Calculated properties

At the r2SCAN+D3 level, perovskite KMgF3 shows an elastic constant C33 of 156 GPa, an elastic constant C44 of 51.5 GPa and an elastic constant C66 of 51.5 GPa. Experimentally, KMgF3 (Pm-3m) has a C44 of 49.83 GPa.
At the rVV10 level, CuSO4 in Pnma shows a spin moment of Cu of 0.58 μB. As measured, it has an ordered moment of 0.83 μB (for Cu, 4.2 K).
According to an optimally tuned hybrid with spin-orbit coupling, tetragonal LiYF4 (single point on the r2SCAN geometry) has a calculated least direct gap of 13.44 eV. In the lab, it shows a band gap of 10.3 eV (scheelite, single crystal).
According to B3LYP, ZnCr2O4 in Fd-3m has a spin moment of Cr of 2.46 μB.
At the LAK level, Th2Se5 in #60 shows an energy of formation of -1.70 eV/atom.
At the r2SCAN0 level, Rb4Ge(P2S6)2 in #15 shows a calculated least direct gap of 4.35 eV.
According to r2SCANh, InBr3 in #12 has a lattice constant a of 6.804 Å, a lattice constant b of 11.772 Å, a lattice constant c of 6.939 Å and a cell angle β of 107.87 degrees. Experiment gives it a = 6.646, b = 11.641, c = 6.633 Å (diffraction, on the paper's own axes).
At the r2SCAN+rVV10 level, LaPO4 in P21/c shows an isotropic shear modulus of 56.0 GPa, an isotropic Young's modulus of 146 GPa, an isotropic Poisson's ratio of 0.301, an elastic constant C11 of 262 GPa, an elastic constant C12 of 75.8 GPa and an elastic constant C13 of 72.4 GPa. Experimentally, LaPO4 (P21/c) has a shear modulus of 52 GPa (monazite), a Young's modulus of 133 GPa (polycrystal) and a Poisson's ratio of 0.28 (monazite).
At the G0W0 from r2SCAN level, rock-salt LiCl in Fm-3m (on the r2SCAN structure) shows a calculated band gap of 9.60 eV. In experiments on it, the band gap is 9.4 eV (rock salt, mostly low-temperature values).
According to optB86b-vdW, Ba6Al4(B6O13)(B6O14)(BO3)2 in #2 has a calculated least direct gap of 4.61 eV.
At the vdW-DF2 level, Tl3VS4 in #217 shows an energy of formation of -0.81 eV/atom.
According to MACE-MPA-0 (a learned potential that was trained on PBE), at its own relaxed structure and not DFT's, GdSi in #62 has a volume of 22.4 Å³/atom. Experimentally, it has a volume of 22.12 Å³/atom (diffraction).
At the DD-r2SCANH with spin-orbit coupling level, MgIn2S4 in #74 (single point on the r2SCAN geometry) shows a calculated band gap of 2.44 eV.
At the HSE06 level, Tl3TaS4 in #217 shows a calculated least direct gap of 3.42 eV. When it is measured, the band gap is 2.6 eV.
At the r2SCAN+D3 level, CaC2-type BaC2 shows a lattice constant a of 4.356 Å and a lattice constant c of 7.225 Å. Experimentally, it has a = 4.39, c = 7.05 Å.
According to PBE+D3, dhcp La in P63/mmc has an elastic constant C33 of 59.4 GPa, an elastic constant C44 of 15.8 GPa and an elastic constant C66 of 17.8 GPa.
At the PBE0 level, ThOSe in P4/nmm shows a calculated band gap of 2.21 eV. As measured, it has a band gap of 1.65 eV (single crystal, single-crystal optical absorption).
At the BLYP level, pyrite-type SiAs2 in #205 shows a lattice constant a of 6.280 Å. In the lab, it shows a = 6.023 Å (diffraction).
At the GGA-PBE level, Ca2Fe2O5 in #62 shows an isotropic shear modulus of 49.1 GPa, an isotropic Young's modulus of 130 GPa, an isotropic Poisson's ratio of 0.320, an elastic constant C11 of 183 GPa, an elastic constant C12 of 87.9 GPa and an elastic constant C13 of 83.7 GPa.
According to r²SCAN, Na2Te in #225 has a calculated least direct gap of 2.67 eV.
At the r²SCAN level, lorándite TlAsS2 shows a lattice constant a of 6.207 Å, a lattice constant b of 11.491 Å, a lattice constant c of 12.595 Å and a cell angle β of 104.85 degrees.
According to r2SCANh, rutile MgF2 in P42/mnm has an electronic permittivity of 1.92. In the lab, it shows an electronic permittivity of 1.9 (rutile).
According to revPBE+D3, Tl2S in R3 has a lattice constant a of 12.303 Å and a lattice constant c of 18.003 Å. When it is measured, a = 12.2, c = 18.17 Å (distorted anti-CdI2 type, synthetic).
At the rVV10 level, Ag2In2GeSe6 in Cc shows an energy of formation of -0.31 eV/atom.